DFT results

[PET-OMAD-S (machine-learned potential)] W3VCN3 (space group P-6m2, no. 187): elastic constant C44 = 189.6 GPa, Hill-averaged Poisson ratio = 0.273, longitudinal sound speed in the polycrystalline material = 6.623 km/s, polycrystalline transverse sound velocity = 3.704 km/s, Debye temperature from elastic constants = 574.6 K
[HSE12s] Mg4Pt3AuGa2 (space group C2), +2% biaxial strain in the (001) plane: calculated electronic band gap = 0.00 eV
[optB86b-vdW] CuPtMg4Ge2 (space group P-6m2, no. 187) (remark: doubtful: it includes the strain energy of another functional's geometry): ΔEf = -0.30 eV atom⁻¹
[r²SCAN] LaLuO2 (space group R-3m, no. 166): unit-cell edge length a = 3.396 Å, unit cell dimension c = 18.08 Å, density ρ = 9.543 g/cm3, mean NN distance = 2.376 Å
[r²SCANh+SOC] In2SnI4 (space group C2/m), at 1.5 GPa: calculated Eg^dir = 1.096 eV
[HSE] WMoPt2 (space group I4/mmm) (remark: doubtful: it includes the strain energy of another functional's geometry): ΔEf = -0.25 eV atom⁻¹
[PET-MAD-S 1.6 (machine-learned potential)] Be3Mg3Se4Te2 (space group P3m1, no. 156) (remark: without LO-TO splitting): top zone-centre optical mode = 535 cm^-1
[r²SCAN] PdRhLa2 (space group P4/mmm, no. 123): density of states N(E) averaged over approximately EF ± 0.2 eV = 0.523 states/eV per atom, unscreened plasma energy averaged over polarisation directions = 4.643 eV, in-plane Drude plasma frequency = 4.770 eV, Drude plasma energy ħω_p along the c axis = 4.380 eV, ⟨ρλ⟩ (orientational average) = 14.31 10⁻¹⁶ Ω m², basal-plane ρλ = 13.38 10⁻¹⁶ Ω m²
[AFQMC] Ga3AlO4 (space group P1, no. 1): cohesive energy Ec = 4.928 eV atom⁻¹
[BEEF-vdW] AuScO2 (space group R-3m, no. 166): direction-averaged hole mass mh (harmonic mean) = 0.477 m0, shear modulus (VRH average) = 42.68 GPa, E_Hill = 115.3 GPa, elastic constant C11 = 191.5 GPa, elastic constant C12 = 63.89 GPa
[HSE] Bi2CrAlO6 (space group R3): min. optical phonon freq. at Γ (imag. as negative) = 78.43 cm^-1
[evGW0@PBEsol] Al3GaN4 (space group Amm2, no. 38), +1% uniaxial strain along [100]: calculated Eg^dir = 4.664 eV; vs measured: Al3GaN4 (alloy, P63mc): band gap = 5.2 eV (film, doped, 295 K, photoluminescence)
[r²SCAN] MgCa4Te2S3 (space group Imm2, no. 44): ΔEf = -1.99 eV atom⁻¹
[r²SCAN] PdSrCl6 (space group R-3, no. 148) (remark: doubtful): direction-averaged hole mass mh (harmonic mean) = 2.687 m0
[HSE] Ni2LaMgP2 (space group P-3m1, no. 164): calculated electronic band gap = 0.00 eV
[GGA-PBEsol] CuNa4RbO2Se (space group P4/mmm, no. 123), on the lattice of KNa4CuO2Se: min. optical phonon freq. at Γ (imag. as negative) = 61.48 cm^-1, ε∞ (isotropic average) = 3.737, isotropically averaged refractive index n(λ → ∞) = 1.933
[HSE] AlGaCu (space group F-43m, no. 216): volume = 15.9 Å^3/atom
[Stillinger-Weber (force field)] Cd8S2Te5Se (space group P1, no. 1): shear modulus (VRH average) = 24.71 GPa, E_Hill = 63.18 GPa, highest Γ-point phonon frequency of the simulation cell = 340.9 cm^-1, alloy formation enthalpy from the Pmn21 parent compounds Cd4SSe3 and Cd4STe3 = 4.383 meV atom⁻¹, Hill-averaged Poisson ratio = 0.279, longitudinal sound speed in the polycrystalline material = 3.761 km/s
[r²SCAN] IrNb (space group P4/mmm, no. 123), -1.6% biaxial strain in the (110) plane: volume = 15.7 Å^3/atom; vs measured: unstrained IrNb (P4/mmm): volume = 15.66 Å³/atom (diffraction)
[HSE] Al3Sc2La (space group P4/mmm, no. 123): elastic constant C33 = 103.3 GPa, elastic constant C44 = 76.28 GPa, Hill-averaged Poisson ratio = 0.237
[RS-DDH] In2Al3As3P2 (space group R3m), -0.5% biaxial strain in the (0001) plane: calculated electronic band gap = 2.09 eV
[r²SCAN+SOC] MgAgAs-type PdErSb: calculated electronic band gap = 0.00 eV; vs measured: band gap = 0.28 eV (polycrystal, Arrhenius slope of high-temperature resistivity)
[PET-MAD-S 1.6 (machine-learned potential)] Zn3Hg3Se2S4 (space group Cm): min. optical phonon freq. at Γ (imag. as negative) = 20.87 cm^-1
[MS0] Nb2Si (space group I4/mcm, no. 140): volume = 16.2 Å^3/atom